DFT results

Crystal  Symmetry  Case  Method  Remark  Result  experiment
CsCl-type MnNi  -  applied [001]–[110] shear of +1.5%  DFT-PBEsol  -  mean nearest-neighbour (NN) spacing 2.466 angstrom; min. Ni–1NN distance 2.466 angstrom; maximum first-shell bond length around nickel 2.501 angstrom  -
tungsten selenide (WSe₂)  -  two-dimensional crystal, +3% in-plane biaxial strain  PET-OMat-S (machine-learned potential)  -  lowest zone-center optical phonon frequency (negative if imaginary) 163.2 1/cm  -
cobalt platinum germanide (Co₂PtGe)  Fm3̄m  -  DFT-PBEsol  -  density 12.76 g/cm³; mean nearest-neighbour (NN) spacing 2.535 angstrom; a-axis lattice constant 5.854 angstrom; ⟨d⟩ from the Pt site to its 8 NNs 2.535 angstrom  -
NiMgKO₆I  P312  (0001) in-plane biaxial strain of +2.4%  PBEsol+U  -  maximum atom-resolved spin moment 1.715 μB  -
MoHfN₂F₂  P4̄m2  -  DFT-HSE06  -  net magnetic moment μ 0.33 μ_B/atom  -
tantalum tungsten carbide (TaWC₂)  Pmm2  -  PET-MAD-S 1.6 (machine-learned potential)  -  volume 11.0 A^3/atom  -
titanium platinum sulfide (TiPtS₄)  P3m1  using the SnPtS₄ cell parameters  PBE+D3(BJ)  doubtful: the gap is so narrow that the bands may be crossed or inverted  calculated band-gap energy 0.14 eV  -
GaAl2N3  P-3m1  +2.4% biaxial strain in the (0001) plane  SevenNet-l3i5 (machine-learned potential)  -  volume 9.2 A^3/atom  -
titanium ruthenium oxide (TiRuO₃)  R3c  (0001) in-plane biaxial strain of -3%  DFT-r2SCAN  -  a-axis lattice constant 4.734 angstrom; cell parameter along the c axis 15.49 angstrom; density 6.528 g/cm³; mean nearest-neighbour (NN) spacing 1.961 angstrom; min. O–1NN distance 1.942 angstrom; maximum first-shell bond length around oxygen 2.097 angstrom  -
intermetallic ThMn₂  P6₃/mmc  NM calculation  AM05  -  calculated band-gap energy 0.00 eV  -
ReCu  P4/mmm  -  PET-OMAD-S (machine-learned potential)  -  second-order elastic constant C44 123.4 GPa; Hill-averaged Poisson ratio 0.388; aggregate compressional wave velocity V_P 4.638 km s⁻¹; transverse sound velocity v_t of the polycrystalline aggregate 1.988 km s⁻¹; Debye temperature from elastic constants 283.6 K  -
wurtzite MgO  P6₃mc  -2.4% [11̄00] uniaxial strain  MACE-MPA-0+D3(BJ) (machine-learned potential)  -  volume 11.7 A^3/atom  unstrained MgO (Fm-3m): volume = 9.35 Å³/atom (300 K, diffraction)
Zr3Ge3Si6N16  P1  -  PET-OMat-S+D3(BJ) (machine-learned potential)  without LO-TO splitting  maximum zone-center phonon frequency (no LO-TO splitting) 992 1/cm  -
HfSiC₂  R3m  -  AM05  -  calculated band-gap energy 1.19 eV  -
Hg₄TeSe₃  P4̄3m  -  Stillinger-Weber (force field)  -  K_0 49 GPa  -
barium hafnium oxide (Ba₂HfO₄)  I4/mmm  -  PW91  -  calculated band-gap energy 3.49 eV  -
tungsten molybdenum selenide (WMoSe₄)  P6̄m2  (0001) in-plane biaxial strain of +1.2%  DFT-HSE06  -  calculated band-gap energy 1.21 eV  Mo0.5W0.5Se2 (monolayer, P63/mmc): optical gap = 1.57 eV (monolayer, 300 K, photoluminescence)
ceria (CeO₂)  Fm3̄m  +1% [110] uniaxial strain  DFT-PBE  without LO-TO splitting  maximum zone-center phonon frequency (no LO-TO splitting) 421 1/cm  unstrained CeO2 (fluorite, Fm-3m): highest zone-centre phonon = 465 cm⁻¹
intermetallic Sc₂Nb₂AuAg  P1  ordered, space group Cm  DFT-PBE  -  N(E) within ~0.4 eV of E_F 0.801 states/eV per atom  -
gallium scandium nitride (GaSc₃N₄)  Pmm2  under an applied pressure of 4 GPa  DFT-PBEsol  -  calculated band-gap energy 1.03 eV  -
Ga₃NPAs  P3m1  -  PET-OMat-S (machine-learned potential)  -  modulus of rigidity (Hill average) 41.98 GPa; Hill Young's modulus E_H 107.2 GPa; second-order elastic constant C11 130.4 GPa; second-order elastic constant C12 54.07 GPa; second-order elastic constant C13 45.31 GPa; second-order elastic constant C33 175.8 GPa  -
LiFePO4  Pnma  -1% biaxial strain in the (001) plane  DFT-PBEsol  not the ground state  a-axis lattice constant 10.13 angstrom; unit cell dimension b 5.905 angstrom; cell parameter along the c axis 4.712 angstrom; density 3.719 g/cm³; mean nearest-neighbour (NN) spacing 1.691 angstrom; min. P–1NN distance 1.532 angstrom  LiFePO4 (Pnma): a = 10.336, b = 6.007, c = 4.695 Å (powder X-ray diffraction, on the paper's own axes); unstrained LiFePO4 (triphylite, Pnma): density = 3.6 g/cm³
wurtzite ZnS  P6₃mc  (0001) in-plane biaxial strain of -2.4%  DFT-PBE  -  a-axis lattice constant 3.754 angstrom; cell parameter along the c axis 6.396 angstrom; density 4.145 g/cm³; mean nearest-neighbour (NN) spacing 2.327 angstrom; min. Zn–1NN distance 2.327 angstrom; maximum first-shell bond length around zinc 2.350 angstrom  unstrained ZnS (wurtzite 2H, P63mc): density = 4.09 g/cm³ (X-ray density); unstrained ZnS (wurtzite, P63mc): a = 3.82, c = 6.25 Å
intermetallic Ti₂TaCo₃  P4/mmm  -  DFT (LDA)  -  N(E) within ~0.2 eV of E_F 0.900 states/eV per atom  -